Experiment gives ZnSe (P63mc) a volume of 22.39 Å³/atom (diffraction). wurtzite ZnSe was studied in PBEsol+U, where its average volume per atom equals 22.5 Å^3/atom.

TiRh2Al3 (space group P4/mmm) ((001) biaxial strain, ε = +0.75%) was studied in r2SCAN, where its average volume per atom equals 14.3 Å^3/atom.

AgCuAl2 (space group I-4m2) was studied in LDA, where its average volume per atom equals 14.3 Å^3/atom.

CoGa2 (space group P4/mmm) ((110) biaxial strain, ε = +1%) was studied in r2SCAN, where its average volume per atom equals 14.8 Å^3/atom.

MgAu2ZnGa (space group P3m1) was studied in BEEF-vdW, where its average volume per atom equals 19.6 Å^3/atom.

CdHgZnTe3 (space group Cm) was studied in Stillinger-Weber (force field), where its average volume per atom equals 31.9 Å^3/atom.

MgGeN2 (space group P63/mmc) was studied in PET-OMat-S (machine-learned potential), where its average volume per atom equals 14.2 Å^3/atom.

Ba2LaTaO6 (space group R-3) (+1.6% uniaxial strain along [1-100]) was studied in PBEsol, where its average volume per atom equals 15.9 Å^3/atom.